According to DFT-HSE06, CuPtZn₄ (#12) has a near-Fermi-level density of states (DOS, window half-width ≈ 0.2 eV) of 0.231 states/eV per atom.
At the SG4 level, Ga₅InP₇Sc (#160) shows an atomic volume of 21.4 Å^3/atom.
According to HISS, Cu₂Se₃Si (#44) (on the lattice of Cu2SiS3) has a computed VBM–CBM gap of 1.13 eV.
At the AM05 level, Ag₂Ba₄CCo₂N (#139) shows a computed VBM–CBM gap of 0.00 eV.
At the GFN1-xTB (tight binding) level, ZrMoS4 (Pmmn) (remark: doubtful: it relaxed to a cell whose proportions differ from the given one's by over 8%; without LO-TO splitting) shows a highest Γ-point phonon frequency of 339 cm-1.
According to SevenNet-0 (machine-learned potential), NiSr (#194) (on the lattice of BaNi) has a lowest zone-centre optic mode frequency (negative when imaginary) of -95.84 cm-1.
According to LAK, ordered MoSi₀.₅Ge₀.₅ (#38) has an enthalpy of formation of -0.07 eV/atom.
According to DFT-PBEsol, Sr2AlO3H (I4mm) has a bulk elastic modulus of 104 GPa.
At the PET-OMAD-S (machine-learned potential) level, Zn2STe (P3m1) shows a Voigt–Reuss–Hill shear modulus of 26.29 GPa, an E_Hill of 68.67 GPa, a C11 of 98.92 GPa, a C12 of 43.84 GPa, a C13 of 31.81 GPa and a C33 of 118.7 GPa.
At the DFT-HSE06 level, Cu₂HgPbSSe₃ (#8) shows an atomic volume of 24.7 Å^3/atom.
According to DFT-HSE06, Ga₄HgP₄Se (#160) (+1.5% biaxial strain in the (0001) plane, other dimensions held) has a lowest zone-centre optic mode frequency (negative when imaginary) of 29.07 cm-1.
According to DFT-r2SCAN, C40 chromium disilicide (#180) (at 10 GPa) has an atomic volume of 11.1 Å^3/atom. When CrSi2 (P6422) at ambient pressure is measured, the volume is 12.02 Å³/atom (diffraction).
According to DFT-PBEsol, Ge₂S₂SeSn (#8) has an atomic volume of 21.6 Å^3/atom.
At the DFT-r2SCAN level, AlNb₄ (#12) (remark: without LO-TO splitting) shows a highest Γ-point phonon frequency of 280 cm-1.
At the DFT-HSE06 level, Al₂GeIr₂ (#164) shows an atomic volume of 15.5 Å^3/atom.
At the DFT (LDA) level, D019 Fe₃Ga (-0.8% uniaxial strain along [0001]) shows a total magnetic moment per atom of 1.31 μB/atom.